Simulation summary

According to AM05, α-Ti has a V/N of 16.7 Å3/atom. Experimentally, it has a volume of 17.66 Å³/atom (diffraction).
According to PET-OMat-S (machine-learned potential), RbCdCl3 in P6_3/mmc (-0.75% (10-10) biaxial strain) has a V/N of 30.7 Å3/atom. In experiments on unstrained RbCdCl3 (Pnma), the volume is 26.90 Å³/atom (diffraction).
According to r²SCAN, TaAs in P-6m2 has a V/N of 17.4 Å3/atom.
At the r²SCAN level, CsLiMnTe2 in I-4m2 (-1.6% (001) biaxial strain) (remark: not the ground state) shows a V/N of 32.5 Å3/atom.
At the GGA-PBEsol level, Ti2N2S in P-3m1 shows a V/N of 11.8 Å3/atom.
According to PET-OMat-S (machine-learned potential), BaPd2P4 in I4/mmm has a V/N of 20.2 Å3/atom.
According to PET-MAD-S 1.6 (machine-learned potential), Hf2TiTe3H6 in Cm has a V/N of 13.6 Å3/atom.
At the r²SCAN level, Sc5AlN6 in P-3m1 shows a V/N of 10.9 Å3/atom.
At the optB88-vdW level, HfSnSe4 in P-3m1 (periodic 1/1 multilayer) shows a V/N of 26.4 Å3/atom.
According to GGA-PBEsol, TiAl in P4/mmm has a V/N of 16.4 Å3/atom.
At the HSE level, ordered Zr0.75Ti0.25S2 in R-3m shows a V/N of 22.7 Å3/atom.
At the r2SCAN+D3(BJ) level, BiSb3Se6 in Pmn21 shows a V/N of 27.8 Å3/atom.
According to HSE, Y2Sc in Cmcm has a V/N of 30.8 Å3/atom.
At the Stillinger-Weber (force field) level, CdHgS2 in R3m (at 6 GPa) shows a V/N of 23.0 Å3/atom.
According to PET-MAD-S 1.6+D3(BJ) (machine-learned potential), GeHfO3 in R3m has a V/N of 14.0 Å3/atom.
According to PET-MAD-S 1.6 (machine-learned potential), BeCu2SiS4 in I-42m has a V/N of 16.6 Å3/atom.